DFT results

LDA run on alpha-KrF2 (I4/mmm) finished: electron effective mass m* = 0.82 mₑ
PBEsol run on AgCo2Pd (P21/m), at the lattice parameters of Co2NiPd finished: calculated energy band gap = 0.0 eV
MACE-MPA-0 (machine-learned potential) run on C2GaOTi4 (P-6m2) finished: VRH shear modulus G = 87.34 GPa, Hill-averaged Young's modulus = 219.9 GPa, c11 = 293.1 GPa, c12 = 85.70 GPa, c13 = 80.84 GPa, c33 = 286.3 GPa
r²SCAN run on AlAs6In6P (R3m) finished: calculated energy band gap = 0.4 eV
r2SCAN+D3(BJ)-ATM run on epsilon-Ag3Sn (Pmmn), [010], [001] shear strain component = +3% finished: D(E) averaged from about 0.2 eV below to about 0.2 eV above EF = 0.265 states/eV per atom, total energy per atom referenced to zero strain = 1.475 meV per atom, shear stress τ = 0.859 GPa
HSE06@PBE run on rocksalt beryllia finished: calculated lowest direct band-gap energy E_dir = 10.66 eV [measured: BeO (P63mc): band gap = 10.6 eV]
LDA run on BiNbO4 (C2/c), +1.5% biaxial strain in the (010) plane finished: calculated energy band gap = 2.6 eV [measured: unstrained BiNbO4 (phase not stated): band gap = 2.6 eV]
vdW-DF-cx run on In2Si (Fm-3m) finished: bulk modulus B = 46 GPa
HSE06 run on AgGaSe2 (silver gallium diselenide) (Ibam) (remark: doubtful: it relaxed to a cell whose proportions differ from the given one's by over 8%) finished: volume = 26 A^3/atom [measured: AgGaSe2 (I-42d): volume = 24.26 Å³/atom (diffraction)]
PET-OMat-S (machine-learned potential) run on ordered Ti1.5Zr0.5BiP (P-3m1), P3m1-type order, 4% pairs of dissimilar atoms (remark: doubtful: a label or description may not fit the structure that was computed) finished: total energy with respect to the P3m1 configuration with 27% unlike-atom pairs = 1.808 meV per atom
HISS run on HgSnBi2 (P42/mmc) finished: calculated energy band gap = 0.0 eV
LDA run on Al5Ir6Li (Cmmm) finished: D(E) averaged from about 0.4 eV below to about 0.4 eV above EF = 0.208 states/eV per atom
PBEsol run on F8GdLi2Yb (I-4) finished: density = 5.833 g/cm3, average nearest-neighbor distance = 1.950 angstrom, a = 5.153 angstrom, lattice parameter c = 10.64 angstrom, average nearest-neighbor distance at the 8-coordinate Gd site = 2.299 angstrom
r²SCAN run on MoNi5 (P-62m) finished: a = 4.366 angstrom, lattice parameter c = 4.069 angstrom, density = 9.626 g/cm3, average nearest-neighbor distance = 2.490 angstrom, shortest bond length from Mo to its first coordination sphere = 2.521 angstrom, longest Mo–X distance (X = first-shell neighbor) = 2.529 angstrom
optB88-vdW run on GeHf (Pnma) finished: formation energy per atom = -0.6 eV/atom
PET-OMat-S (machine-learned potential) run on Co4Ge6V (I-42m) finished: minimum optical phonon frequency ω_min at the Γ point (imaginary modes negative) = 80.36 1/cm